DFT results

## antimony(III) fluoride [Ama2, no. 40], under 1 GPa
r2SCAN+D3(BJ) results
remark: without LO-TO splitting
ω_max(Γ): 574 cm^-1

## TiSi2C3 [I-4m2, no. 119], uniaxially strained by +0.75% along [001]
mBJ results
calculated min. direct gap: 1.690 eV

## Sc3CoAl3Si2 [P-62m, no. 189]
HSE06 results
bulk modulus K: 116 GPa

## Mg2ZnY2Mn [I4mm, no. 107]
PET-OMat-S (machine-learned potential) results
frequency of the highest optical mode at Γ in the computed cell: 282.1 cm^-1

## Al3B2P3As2 [R3m, no. 160], biaxially strained by -1.5% in the (0001) plane
HSEsol results
remark: without LO-TO splitting
ω_max(Γ): 766 cm^-1

## TlGaF4 [P4/mmm, no. 123]
optB88-vdW results
calculated min. direct gap: 4.577 eV

## LaGaAl [P6_3/mmc, no. 194]
r2SCAN results
electronic DOS in a window of about ±0.2 eV centered on the Fermi energy: 0.512 states/eV per atom
shear modulus (VRH average): 54.53 GPa
Young's modulus (Voigt–Reuss–Hill average): 129.6 GPa
elastic stiffness constant C11: 159.4 GPa
elastic stiffness constant C12: 38.56 GPa
elastic stiffness constant C13: 33.75 GPa

## palladium diselenide [Pbca, no. 61]
PBEsol results
unit-cell parameter a: 6.139 angstrom
unit-cell edge length b: 6.151 angstrom
c-axis lattice parameter: 6.165 angstrom
calculated density: 7.542 g/cm3
mean nearest-neighbor separation: 2.487 angstrom
minimum first-shell distance around Pd: 2.567 angstrom
measured: a = 5.741, b = 5.866, c = 7.691 Å (powder, on the paper's own axes), density 6.77 g/cm³ (distorted pyrite-type orthorhombic)